First-principles data

monoclinic ZnNaKO$_{2}$ (space group C2/c, #15) | DFT-HSE06 | calculated bandgap 3.45 eV
cubic Be$_{3}$N$_{2}$ | DFT-HSE06 | calculated bandgap 4.57 eV; vs lab value: Be3N2 (Ia-3): band gap 3.8 eV (film, ellipsometry)